Simulation summary

Calculations on La2NiO4 (I4/mmm) with DFT-r2SCAN yield an average volume per atom of 13 Å³/atom. When La2NiO4 (I4/mmm) is measured, the volume is 13.61 Å³/atom (diffraction).

Calculations on NaThReH6 (F-43m) (pair: Na Th) with PET-MAD, in a cluster expansion on structures that the potential relaxed and DFT didn't yield an order–disorder Tc (MLIP cluster expansion) of 1696 K, a temperature at which the structure becomes fully disordered in a cluster expansion trained on machine-learning potential energies of 1812 K, a fraction of antisite defects at 1000 K (ML potential cluster expansion) of 0.0 % and an ordering energy from an MLIP-based cluster expansion of 49 meV atom⁻¹.

Calculations on CoC4N3 (#12) with r²SCAN+rVV10 yield a mass density of 2.48 g/cm³, an energy above the lowest-energy combination of other phases of 501 meV atom⁻¹ and a cohesive energy per atom of 5.79 eV per atom.

With DFT-HSE06, we obtain for GdAlWO6 (#33) a ΔHf of -2.9 eV per atom.

With DFT-PBE, we obtain for CuBrCl8 (P-1) a mass density of 1.87 g/cm³, an energy above the lowest-energy combination of other phases of 36 meV atom⁻¹ and a cohesive energy per atom of 1.78 eV per atom.

Calculations on Be2AlB2 (#194) with DFT-r2SCAN yield a ΔHf of 0.0 eV per atom.

Calculations on TmAg4Zn (Cmc21) with DFT-PBEsol yield a mass density of 10.38 g/cm³ and an electronic DOS g(EF) of 0.46 per eV per atom.

With DFT-PBE, we obtain for Mn5Pd14 (#12) an average volume per atom of 16 Å³/atom.